First-principles data

Q: What does optB88-vdW give for YCuOSe [P4/nmm]?
A: The theoretical max. energy gap near E<sub>F</sub> is 1.230 eV and the theoretical ε(lowest unoccupied) − ε(highest occupied) is 1.230 eV.
In the lab, it shows an optical gap of 2.58 eV (polycrystal, bulk sample).

Q: What does MACE-MPA-0 (machine-learned potential) give for orthorhombic thallium gallium disulfide [I222, no. 23]?
A: The formation energy per atom is -0.3 eV per atom.

Task: estimate the r²SCAN+rVV10 result for V4N3 [I4/mmm].
Answer: DOS within ~0.4 eV of E<sub>F</sub> 0.597 states/eV per atom

Task: estimate the HISS+SOC result for MgCd2STe2 [Cm].
Answer: theoretical E<sub>g</sub> (direct) 2.060 eV

Task: estimate the r²SCAN+SOC result for a Ca<sub>Mo</sub> center in monoclinic molybdenum diarsenide [C2/m, no. 12] (1 in 12).
Answer: DOS within ~0.4 eV of E<sub>F</sub> 0.365 states/eV per atom

Q: What does HSE06 give for LaBS3 [P21/m]?
A: The lattice parameter along the a axis is 5.377 Å, the b lattice parameter is 6.155 Å, the length of lattice vector c is 7.029 Å, the calculated density is 3.715 g/cc, the mean nearest-neighbour distance is 2.033 Å and the β (conventional cell) is 109.0 °.

Q: What does AM05 give for a neutral Ge vacancy in Ti2NbGe2 [P4/mbm] (40-atom cell, from the pure elements) (remark: doubtful: it includes the strain energy of another functional's geometry)?
A: The ΔE<sub>f</sub> is 3.5 eV.

Task: estimate the PET-MAD-S 1.6 (machine-learned potential) result for the hexagonal CsPo (11-20) surface [P6<sub>3</sub>/mmc, no. 194] (9.3 Å film).
Answer: surface formation energy 0.2 J/m^2

Q: What does HSE06 give for BaYTeSeH [Pmmm]?
A: The calculated density is 4.983 g/cc, the mean nearest-neighbour distance is 2.732 Å, the average bond length from Se to its 2 closest atoms is 2.797 Å and the average bond length from Te to its 2 closest atoms is 2.969 Å.

Task: estimate the HSE06 result for a thin (100)-oriented layer of Ba<sub>2</sub>Cu<sub>2</sub>O<sub>3</sub> (about 13 Å thick (on the ordered crystal's own axes), with Pb for the outermost Ba).
Answer: electron affinity (EA) 3.1 eV

Task: estimate the MS-B86bl result for a Ta<sub>W</sub> center in trigonal WTi<sub>2</sub>SiC<sub>4</sub> [P3m1, no. 156] (1 in 4) (remark: doubtful: it includes the strain energy of another functional's geometry).
Answer: substitution energy -1.4 eV

Q: What does HSE06 give for the (010) surface of Ba2Cu2HfS5 [C2/m] (7.8 Å film)?
A: The theoretical band gap is 2.3 eV.

Task: estimate the PBEsol result for LuTeH [P-6m2] (remark: without LO-TO splitting).
Answer: maximum zone-center phonon frequency (no LO-TO splitting) 920 cm-1

Q: What does r²SCAN+SOC give for a neutral V<sub>C</sub> center (next to 6 W) in trigonal Ta<sub>3</sub>W<sub>3</sub>C<sub>2</sub>N<sub>4</sub> [P3m1, no. 156] (48-atom cell)?
A: The DOS within ~0.4 eV of E<sub>F</sub> is 0.179 states/eV per atom.

Task: estimate the HSE06 result for the (110) surface of MnFe8 [I4/mmm] (11.8 Å film).
Answer: DOS within ~0.2 eV of E<sub>F</sub> 0.511 states/eV per atom, electron spin polarization in an energy window around E<sub>F</sub> -61.64 % and largest local spin magnetic moment μ<sub>spin</sub> 3.392 Bohr magnetons

Q: What does HISS give for a neutral C<sub>i</sub> center in rhombohedral Ca<sub>4</sub>HfNb<sub>3</sub>N<sub>8</sub> [R-3m, no. 166] (32-atom cell)?
A: The DOS within ~0.4 eV of E<sub>F</sub> is 0.154 states/eV per atom.

Q: What does r2SCAN give for a Cs<sub>Rb</sub> center (6-fold site) in cubic Rb<sub>3</sub>RhH<sub>6</sub> [Fm-3m, no. 225] (1 in 12)?
A: The theoretical max. energy gap near E<sub>F</sub> is 3.328 eV and the theoretical ε(lowest unoccupied) − ε(highest occupied) is 3.328 eV.

Q: What does HSE06 give for the monoclinic Pd<sub>2</sub>Au<sub>6</sub>Al (110) surface [C2/m, no. 12] (11.6 Å film)?
A: The theoretical band gap is 0.0 eV.

Q: What does HSE06 give for the tetragonal ZrTi<sub>4</sub>Fe<sub>5</sub> (110) surface [P4/mmm, no. 123] (8.4 Å film)?
A: The DOS within ~0.2 eV of E<sub>F</sub> is 0.557 states/eV per atom.

Task: estimate the LDA result for AlSiS3 [P-31m].
Answer: cell volume per atom 19 Å3/atom

Task: estimate the r2SCAN result for monoclinic Pt<sub>5</sub>Ag<sub>3</sub> [C2/m, no. 12].
Answer: DOS within ~0.4 eV of E<sub>F</sub> 0.851 states/eV per atom

Q: What does PET-OMat-S (machine-learned potential) give for rhombohedral In<sub>4</sub>Al<sub>2</sub>N<sub>3</sub>AsP<sub>2</sub> [R3, no. 146]?
A: The formation energy per atom is -0.1 eV per atom.

Q: What does MGGAC give for a thin (110)-oriented layer of MgMnRhPt (about 9 Å thick)?
A: The DOS within ~0.2 eV of E<sub>F</sub> is 0.419 states/eV per atom, the electron spin polarization in an energy window around E<sub>F</sub> is -10.69 % and the largest local spin magnetic moment μ<sub>spin</sub> is 4.194 Bohr magnetons.

Q: What does HSEsol give for the (010) surface of SrBiO2Cl [P21/m] (4.2 Å film)?
A: The theoretical band gap is 4.2 eV.
In experiments on bulk SrBiO2Cl (Cmcm), the band gap is 3.5 eV (powder).

Task: estimate the rSCAN result for a neutral N<sub>i</sub> center in trigonal Ga<sub>2</sub>Al<sub>4</sub>N<sub>5</sub>P [P3m1, no. 156] (36-atom cell).
Answer: DOS within ~0.4 eV of E<sub>F</sub> 0.077 states/eV per atom

Q: What does PBEsol give for a Na<sub>Ca</sub> center in cubic calcium gallate [Fd-3m, no. 227] (1 in 4)?
A: The substitution energy is 4.6 eV.

Task: estimate the BEEF-vdW result for the orthorhombic Cu<sub>3</sub>SbTe<sub>4</sub> (010) surface [Pmn2<sub>1</sub>, no. 31] (14.6 Å film).
Answer: WF 5.2 eV

Q: What does PBEsol give for rhombohedral BiAlO<sub>3</sub>?
A: The electron band mass is 0.40 mₑ.

Q: What does r2SCAN give for the hexagonal SrCuGe (11-20) surface [P-6m2, no. 187] (12.5 Å film) (remark: doubtful)?
A: The DOS within ~0.2 eV of E<sub>F</sub> is 0.494 states/eV per atom.

Q: What does DD-r²SCANH give for orthorhombic Lu<sub>2</sub>ZrTiO<sub>7</sub> [Imma, no. 74]?
A: The median optical transition energy is 10.16 eV.

Task: estimate the rVV10 result for a neutral V<sub>Sn</sub> center (site 2 of 2) in trigonal TiSn<sub>2</sub>PtSe<sub>8</sub> [P3m1, no. 156] (36-atom cell, from the pure elements).
Answer: ΔE<sub>f</sub> 3.5 eV

Q: What does r2SCAN give for an As<sub>Zn</sub> center in zinc-blende ZnS (1 in 27)?
A: The lattice parameter along the a axis is 5.413 Å, the average distance from the impurity site to the 4 nearest atoms is 2.553 Å and the relative variation of the volume per atom is 1.317 %.